Calculated properties

ordered CoGe0.25Si0.75 (R3, no. 146), +2% biaxial strain in the (10-10) plane by GGA-PBEsol → unit-cell edge length c 7.866 Å, crystal density 7.298 g/cc, mean nearest-neighbor separation 2.314 Å, shortest Si nearest-neighbour distance 2.284 Å, longest Si bond length in the first coordination shell 2.824 Å, lattice strain Δd/d0 of the (10-10) planes -1.446 %
LiPt (P-6m2, no. 187) by GGA-PBE (remark: doubtful) → unit-cell edge length c 4.213 Å [lab value: a = 2.728, c = 4.226 Å (diffraction)]
CSi3 (R3m, no. 160), -3% uniaxial strain along [0001] by GGA-PBEsol → unit-cell edge length c 17.51 Å
K3Cl2Br (P-3m1), -2% biaxial strain in the (0001) plane by GGA-PBE (remark: doubtful) → unit-cell edge length c 7.292 Å, longest Br bond length in the first coordination shell 3.646 Å
Co4MnNi3 (P-4m2, no. 115), -0.8% biaxial strain in the (100) plane by GGA-PBEsol → unit-cell edge length c 6.887 Å, crystal density 9.231 g/cc, mean nearest-neighbor separation 2.427 Å, shortest Co nearest-neighbour distance 2.411 Å, longest Co bond length in the first coordination shell 2.496 Å, lattice strain Δd/d0 of the (100) planes 0.926 %
ordered PdTe0.5Se1.5 (Pc, no. 7), -4.5% biaxial strain in the (001) plane by rev-vdW-DF2 (remark: doubtful) → unit-cell edge length c 7.113 Å, longest Te bond length in the first coordination shell 2.878 Å
boron nitride (BN) (P63/mmc, no. 194), -0.5% biaxial strain in the (0001) plane by rVV10 (remark: doubtful) → unit-cell edge length c 6.685 Å [lab value: unstrained BN (hexagonal (h-BN), P63/mmc): a = 2.504, c = 6.666 Å]
CNbTa (P3m1, no. 156), +1.5% biaxial strain in the (10-10) plane by r²SCAN → unit-cell edge length c 15.11 Å, crystal density 11.11 g/cc, mean nearest-neighbor separation 2.185 Å, shortest Nb nearest-neighbour distance 2.195 Å, longest Nb bond length in the first coordination shell 2.220 Å, lattice strain Δd/d0 of the (10-10) planes -1.096 %